Simulation summary

ScPdGa [P-6m2] was studied in hybrid DFT (HSE06), where its lowest optical-branch frequency at the BZ center (negative for an imaginary mode) equals 104.2 cm-1.
ScNbMoGa [P4mm] (ε_biax = +1% in the (110) plane) was studied in DFT-PBEsol, where its density of states N(E) averaged over approximately EF ± 0.2 eV equals 0.687 states/eV per atom, its Fermi-surface average of vF equals 3.151 10⁵ m/s, its energy difference ΔE with respect to the unstrained lattice equals 2.189 meV/atom and its avg. in-plane stress (+ = tension) equals 1.994 GPa.
Within DFT-PBEsol, NbRhIr2 [P4/mmm] is found to have a calculated density of 16.63 g/cm3, an average nearest-neighbor distance of 2.734 angstrom, a lattice parameter along the a axis of 3.875 angstrom, a unit cell dimension c of 3.858 angstrom and an average distance from the Ir site to its 12 nearest neighbors of 2.736 angstrom.
NaYSeTe [I2_12_12_1] (ε_biax = +1.6% in the (001) plane) was studied in DFT-PBEsol, where its energy difference ΔE with respect to the unstrained lattice equals 3.714 meV/atom and its avg. in-plane stress (+ = tension) equals 1.180 GPa.
Within DFT (r2SCAN), Ir3Mg [Cmmm] (keeping the Ir3Zn lattice) is found to have an e-ph coupling constant of 0.530 and an electron mean free path (EMFP) at 300 K of 5.209 nm.
Within mBEEF, SrO2 [Immm] is found to have a cell volume per atom of 15.7 A^3/atom. Experiment gives SrO2 (I4/mmm) a volume of 13.76 Å³/atom (diffraction).
Within OFR2, Mg6CuGa [I4/mmm] is found to have a cell volume per atom of 19.2 A^3/atom.
Within r²SCAN+rVV10, WMo2Ru2 [Fmm2] is found to have a density of states N(E) averaged over approximately EF ± 0.4 eV of 0.872 states/eV per atom.
tetragonal diplatinum silicide (ε_biax = +1.2% in the (100) plane) was studied in HSE12, where its cell volume per atom equals 15.4 A^3/atom. Experiment gives unstrained Pt2Si (I4/mmm) a volume of 15.49 Å³/atom (diffraction).
Within DFT (r2SCAN), InBSb2 [P-4m2] is found to have a cell volume per atom of 25.9 A^3/atom.
B4P2AsSb [Amm2] (at 7.5 GPa) was studied in DFT (r2SCAN), where its lowest optical-branch frequency at the BZ center (negative for an imaginary mode) equals 118.2 cm-1, its average lattice thermal conductivity at 300 K equals 244.1 W m⁻¹ K⁻¹ and its isotropic average of the lattice thermal conductivity tensor at 300 K in the absence of isotopic disorder equals 292.5 W m⁻¹ K⁻¹.
Sr2SiGeO6 [Fm-3m] was studied in DFT (r2SCAN), where its formation energy from the elements equals -2.72 eV per atom.
Within DFT-PBEsol, cinnabar mercury telluride (shear strain of +3.6% between the [11-20] and [0001] directions) is found to have a lowest optical-branch frequency at the BZ center (negative for an imaginary mode) of 21.29 cm-1.
Within DFT-PBEsol, Cu2ZnSnS4 [P-42m] (-3.6% biaxial strain in the (001) plane) is found to have a lowest optical-branch frequency at the BZ center (negative for an imaginary mode) of 62.58 cm-1.
ZrV3C4 [Pm-3m] was studied in DFT-PBEsol, where its K0 equals 285 GPa.
AuSbSn [F-43m] was studied in hybrid DFT (HSE06), where its formation energy from the elements equals 0.00 eV per atom.